{"formula": "rock-salt LaSe", "sg": "Fm-3m", "xc": "PBEsol", "C44 [GPa]": 16.62, "orientationally averaged unscreened plasma frequency [eV]": 5.511, "mean ρ0 × λ over crystal directions [10⁻¹⁶ Ω m²]": 11.69, "Poisson's ratio νH in the Hill approximation": 0.304, "vL (polycrystal) [km s⁻¹]": 4.328, "shear sound speed (polycrystalline) [km s⁻¹]": 2.295}
{"formula": "Al", "case": "under an applied pressure of 6 GPa", "experiment": "Al (Fm-3m) at ambient pressure: electron–phonon coupling constant = 0.42 (inversion of superconducting tunnelling spectra)", "xc": "PBEsol", "dimensionless electron–phonon coupling λel-ph": 0.336, "electron MFP at 300 K [nm]": 28.89}
{"formula": "BaBr2", "sg": "Pnma", "case": "on the lattice of BaCl2", "xc": "SCAN", "remark": "doubtful", "hole eff. mass (directional harmonic avg.) [mₑ]": 0.880}
{"formula": "Be", "sg": "P6₃/mmc", "experiment": "resistivity = 3.57 μΩ cm (along c, 298 K), electron–phonon coupling constant = 0.24 (crystalline state)", "xc": "PBEsol", "phonon-limited resistivity along the c axis at 300 K [μΩ cm]": 4.270, "dimensionless electron–phonon coupling λel-ph": 0.164, "electron MFP at 300 K [nm]": 62.72}
{"formula": "m-ZrO₂", "case": "under an applied pressure of 3 GPa", "experiment": "ZrO2 (monoclinic, P21/c) at ambient pressure: highest zone-centre phonon = 757 cm⁻¹ (highest Raman-active mode, Raman spectroscopy)", "xc": "PBEsol", "remark": "without LO-TO splitting", "highest Γ-point phonon frequency [cm⁻¹]": 743}
{"formula": "C1 Nb1 Ta1", "sg": "P3m1", "case": "superlattice with 1/1 periodicity", "xc": "r²SCAN", "intraband plasma frequency ωp (E ∥ c) [eV]": 3.569, "mean ρ0 × λ over crystal directions [10⁻¹⁶ Ω m²]": 24.11, "ρλ perpendicular to the c-axis [10⁻¹⁶ Ω m²]": 25.42, "out-of-plane (c-axis) ρλ product [10⁻¹⁶ Ω m²]": 21.86, "Poisson's ratio νH in the Hill approximation": 0.277, "vL (polycrystal) [km s⁻¹]": 6.161}
{"formula": "Cu1 Mo1", "sg": "P4/mmm", "xc": "PBEsol", "lowest optical-branch frequency at the BZ center (negative for an imaginary mode) [cm⁻¹]": 166.5}
{"formula": "Ag1 Sb2 Y1", "sg": "P4/nmm", "xc": "LAK", "density of electronic states g(E) within roughly 0.2 eV on either side of the Fermi level [states/eV per atom]": 0.260}